Within r2SCAN meta-GGA, IrBi₂ intermetallic (space group P2₁/c, #14) is found to have a volume per atom of 25.1 Å^3/atom. Within r²SCAN+rVV10, Mg3I2Cl4 (space group Cmce) is found to have a volume per atom of 27.1 Å^3/atom. the platinum tin selenide PtSnSe₄ (space group C2/m, #12) (non-spin-polarized) was studied in r²SCAN+rVV10, where its volume per atom equals 24.2 Å^3/atom. Within r2SCAN meta-GGA, the rhenium nickel phosphide Re₂NiP (space group I4̄, #82) is found to have a volume per atom of 12.7 Å^3/atom. MnRuBr5 (space group C2/m) was studied in r²SCAN+U+rVV10, where its volume per atom equals 26.8 Å^3/atom. Within GGA-PBE, the beryllium fluoride BeF₂ (space group I4̄, #82) is found to have a volume per atom of 20.0 Å^3/atom. Experiment gives BeF2 (P6222) a volume of 12.43 Å³/atom (diffraction). Within r²SCAN+rVV10, Rb2CuVSe4 (space group Fddd) is found to have a volume per atom of 28.7 Å^3/atom. Within r²SCAN+rVV10, ThOF₂ (space group P6₃/mmc, #194) is found to have a volume per atom of 12.9 Å^3/atom. AlPO₄ (space group C2, #5) was studied in r2SCAN meta-GGA, where its volume per atom equals 17.3 Å^3/atom. When AlPO4 (P3121) is measured, the volume is 12.86 Å³/atom (diffraction). Within r2SCAN meta-GGA, the barium strontium thorium oxide BaSrThO₄ (space group Cmc2₁, #36) is found to have a volume per atom of 18.4 Å^3/atom. Within r2SCAN meta-GGA, Rb2HgCl2F2 (space group I4/mmm) is found to have a volume per atom of 25.0 Å^3/atom. Within GGA-PBE, Li₂Ga₂PbSn intermetallic (space group P6₃mc, #186) is found to have a volume per atom of 22.9 Å^3/atom. the vanadium nitride V₂N (space group Pnnm, #58) was studied in GGA-PBE, where its volume per atom equals 10.5 Å^3/atom. cubic double perovskite MoMnSr₂O₆ was studied in r²SCAN+U, where its volume per atom equals 12.9 Å^3/atom. Experiment gives MoMnSr2O6 (P21/c) a volume of 12.81 Å³/atom (diffraction). Within r2SCAN meta-GGA, the thallium silver fluoride TlAgF₆ (space group P4₂/m, #84) is found to have a volume per atom of 12.4 Å^3/atom. Within r²SCAN+U, MoNbO₂F₄ (space group P1̄, #2) is found to have a volume per atom of 15.8 Å^3/atom.